Computed values

Zr3W2 (space group I4/mmm), -1.6% uniaxial strain along [001] | GGA-PBEsol | volume per atom: 19.0 Å3/atom
Sc$_{2}$Hf$_{2}$O$_{7}$ (space group Fd$\bar{3}$m) | r²SCAN | volume per atom: 11.9 Å3/atom
rock-salt ScP (space group Fm-3m) | r²SCAN | volume per atom: 18.8 Å3/atom [expt.: volume 18.74 Å³/atom (diffraction)]
Ru2CoAgAl6 (space group Amm2) | GGA-PBEsol | volume per atom: 13.7 Å3/atom
Ba$_{3}$ZrTi$_{2}$O$_{9}$ (space group Pmm2), at 6 GPa | rigid-ion Morse (force field) (remark: doubtful) | volume per atom: 13.1 Å3/atom
C$_{4}$H$_{5}$BrAtN$_{3}$ (space group P$\bar{1}$) | PET-MAD-S 1.6+D3(BJ) (machine-learned potential) | volume per atom: 14.7 Å3/atom
BiVSe$_{4}$ (space group C2/m) | r2SCAN+D3(BJ) | volume per atom: 24.0 Å3/atom
Cs$_{2}$FeBrF$_{6}$ (space group I4/mmm), under uniaxial strain of +2.4% in the [110] direction | r²SCAN | volume per atom: 20.3 Å3/atom
CaIn$_{2}$Sb (space group P4/mmm) | mBEEF (remark: doubtful: it relaxed to a cell whose proportions differ from the given one's by over 8%) | volume per atom: 26.7 Å3/atom
BaNiF$_{6}$ (space group R$\bar{3}$m), +1.5% isotropic strain within the (0001) plane | HSE06 | volume per atom: 14.0 Å3/atom
Au$_{2}$Ga$_{2}$C$_{3}$ (space group R3m) | GGA-PBEsol | volume per atom: 13.9 Å3/atom
YGe$_{2}$ (space group I4$_{1}$/amd), +1% isotropic strain within the (001) plane | PET-OMat-S (machine-learned potential) | volume per atom: 22.3 Å3/atom
NbMo$_{2}$Se$_{4}$Te$_{2}$ (space group P$\bar{6}$m2) | rev-vdW-DF2 | volume per atom: 23.0 Å3/atom
C$_{50}$H$_{48}$N$_{6}$Se$_{2}$ (space group P$\bar{1}$) | rVV10 | volume per atom: 9.8 Å3/atom
WCo$_{3}$Si$_{5}$ (space group I$\bar{4}$m2), -0.8% isotropic strain within the (001) plane | GGA-PBEsol | volume per atom: 13.0 Å3/atom
Y$_{2}$Os$_{2}$CGe$_{2}$ (space group C2/m) | GGA-PBEsol | volume per atom: 17.1 Å3/atom
1T-HfTe$_{2}$ (space group P$\bar{3}$m1), -2.4% isotropic strain within the (0001) plane | LDA | volume per atom: 26.4 Å3/atom
InAlBAs3 (space group P3m1), P3m1 ordering, 50% unlike pairs | r²SCAN | volume per atom: 21.4 Å3/atom
Co$_{4}$PdCu (space group P$\bar{6}$), under uniaxial strain of +0.8% in the [11$\bar{2}$0] direction | EAM (force field) | volume per atom: 11.9 Å3/atom
CaBiSe$_{2}$F (space group P4/nmm) | HSE06 | volume per atom: 23.9 Å3/atom
Nb$_{6}$Mo$_{5}$Al (space group Immm) | GGA-PBEsol | volume per atom: 16.3 Å3/atom
Pd$_{6}$AuCu (space group P4/mmm) | HISS+SOC | volume per atom: 14.9 Å3/atom
BaPb$_{2}$O$_{3}$ (space group C2/c), at 2 GPa | GGA-PBEsol | volume per atom: 20.3 Å3/atom
MnIr$_{4}$CuGe$_{2}$ (space group P4/mmm) | GAM (remark: not the ground state) | volume per atom: 13.8 Å3/atom